We ran DFT (PBEsol) on MgBi₄O₈ (P-1) and found that its atomic volume is 15.1 Å³ per atom. We ran DFT (PBEsol) on YCuSi (P4/nmm) (at 6 GPa) and found that its atomic volume is 17.0 Å³ per atom. Measurements on YCuSi (P63/mmc) at ambient pressure find a volume of 18.49 Å³/atom (diffraction). We ran PET-OMat-S+D3(BJ) (machine-learned potential) on C14H4S12 (P-1) and found that its atomic volume is 15.2 Å³ per atom. When C14H4S12 (P-1) is measured, the volume is 15.67 Å³/atom (292 K, diffraction). When ordered HfS₀.₅Se₁.₅ (P3m1) is calculated with rev-vdW-DF2, the atomic volume is 24.1 Å³ per atom.